Computed values

Calculations on the (001) surface of CuZn2As2O8 in P-1 (6.3 Å film) with PBEsol0 yield a magnetic moment of 0.08 μB per atom.
Calculations on substitutional palladium on the copper site in Cu2NiTi3S8 in R-3m (1 of 4 replaced) with PBE yield a N(E) within ~0.4 eV of EF of 0.430 states/eV per atom, a DOS spin polarization near EF of -2.08 %, a total spin moment per cell of 1.044 μB and a maximum spin magnetic moment on a single atom of 0.875 μB.
Calculations on the (001) face of IrGe in Pnma (12.5 Å thick film) with rev-vdW-DF2 (remark: doubtful: the average over energy may be far from the value at the Fermi level itself, and can even change the other way) yield a N(E) within ~0.2 eV of EF of 0.434 states/eV per atom.
With PBEsol, we obtain for the (10-10) face of wurtzite SiGe (hydrogen-terminated film, 13.5 Å thick) (remark: doubtful) a surface energy γ relative to the bulk crystal and gas-phase H2 of 0.266 J/m².
With SevenNet-0 (machine-learned potential), we obtain for Zn2SO in P-4m2 a bulk modulus B0 of 83 GPa.
With PBE, we obtain for a neutral Al-on-V antisite in V2AlC MAX phase in P63/mmc (32-atom cell, from the pure elements) (remark: doubtful: it includes the strain energy of another functional's geometry) a formation energy of 1.53 eV.
With PBE+D3(BJ), we obtain for a 2D form of bismuth tellurium iodide in P3m1 (3L) (remark: doubtful) a conduction band minimum below the vacuum level of 5.00 eV.
Calculations on vacancy-ordered double perovskite rubidium hexabromostannate(IV) with PBE yield a V/N of 37.0 Å3/atom.
Calculations on Sn2Ge2S3Te in Pm with rev-vdW-DF2 yield an average electron effective mass of 0.38 mₑ.
Calculations on a neutral Se vacancy (site 4 of 4) in Pb2SnSe3 in P2/m (24-atom cell) with vdW-DF-C09 yield a calculated occupied-unoccupied gap of 0.000 eV.
Calculations on a neutral oxygen-site vacancy (next to 3 Al and 1 Cu) in Cu2InAlO4 in P-3m1 (32-site supercell, all Δμ = 0 relative to the elemental phases) with PBE yield a formation energy of 5.09 eV.
Calculations on the (100) face of magnesium metasilicate in C2/m (5.2 Å thick film) with LDA (remark: doubtful: it includes the strain energy of another functional's geometry) yield a surface energy γ of 1.60 J/m².
With WC, we obtain for the (111) face of L1₂-ordered AgPt3 (4.5 Å thick film) a calculated bandgap energy of 0.00 eV.
Calculations on Zn3Ag5 in Amm2 with WC (remark: doubtful: it includes the strain energy of another functional's geometry) yield a ΔE_mix vs. P63/mmc Zn and P63/mmc Ag of -50.11 meV/atom.
Calculations on a (010) film of CoCuSi2 (about 11 Å thick (on the ordered crystal's own axes), with Ag for the outermost Cu) with PBE yield a N(E) within ~0.2 eV of EF of 0.448 states/eV per atom.
With PBE+D3(BJ), we obtain for a 2D form of MoReS2Se2 in Cm (2L) a N(E) within ~0.2 eV of EF of 0.436 states/eV per atom.
With PBEsol+D3, we obtain for a 2D form of HgSnSe3 in P3m1 (2L) (remark: doubtful) a workfunction of 5.93 eV.
With HSE06@PBE, we obtain for the (10-10) surface of wurtzite ZnO in P63mc (8.4 Å film) a conduction band minimum below the vacuum level of 4.65 eV. In experiments on it, the electron affinity is 4.6 eV (single crystal, (10-10) face, sputtered and annealed, extrapolated to time zero after annealing, ARUPS).
With PBE, we obtain for the (010) surface of AuAlAsBr in Cc (13.7 Å film) a conduction band minimum below the vacuum level of 3.54 eV.
With PET-MAD-S 1.6 (machine-learned potential), we obtain for TaMoC2 in P-6m2 a V/N of 11.0 Å3/atom.
Calculations on the (100) face of SnGeSi in C2/m (hydrogen-terminated film, 12.4 Å thick) with PBE yield a conduction band minimum below the vacuum level of 4.05 eV.
Calculations on the (110) surface of Li2ZnGe in F-43m (8.6 Å film) with PBE+D3(BJ) yield a N(E) within ~0.2 eV of EF of 0.101 states/eV per atom.
Calculations on the (11-20) face of CaCd2P2 in P-3m1 (8.6 Å thick film) with PBE+D3(BJ) yield a surface energy γ of 1.03 J/m².
Calculations on the (0001) surface of rhombohedral Sb in R-3m (11.1 Å film) with PBEsol yield a workfunction of 4.45 eV. In experiments on Sb (R-3m), the work function is 4.7 eV.
Calculations on YBi2O4Cl in P4/mmm with r²SCAN yield a lattice parameter a of 3.864 Å and a lattice constant c of 8.972 Å. Experiment gives it a = 3.85, c = 8.884 Å (synchrotron powder XRD).
With PBE, we obtain for a neutral molybdenum-site vacancy (site 2 of 2) in W2Mo3 in C2/m (25 atoms per supercell) a N(E) within ~0.4 eV of EF of 0.568 states/eV per atom.
With HSE06, we obtain for Zn2CdHgSe4 in P-42m (remark: doubtful: it includes the strain energy of another functional's geometry) a ΔH_mix relative to Zn3CdSe4 (P-43m) and CdHg3Se4 (P-43m) of 4.929 meV/atom.
With MACE-MPA-0 (machine-learned potential), we obtain for HfZrTiSiO8 in I-4m2 a V/N of 11.9 Å3/atom.
Calculations on InGaAl2P4 in Pm with r²SCAN yield an average electron effective mass of 0.28 mₑ.
Calculations on Cd2Hg8S8TeSe in Pm with MACE-MPA-0 (machine-learned potential) yield a formation energy of -0.24 eV/atom.
Calculations on the (100) face of HfZrCu in I4mm (9.5 Å thick film) with PBE (remark: doubtful: it includes the strain energy of another functional's geometry) yield a surface energy γ of 1.92 J/m².
With PBE+D3(BJ), we obtain for a 2D form of WMo2S2Se4 in Cm (2L) (remark: doubtful) an E_vac − E_VBM of 5.05 eV.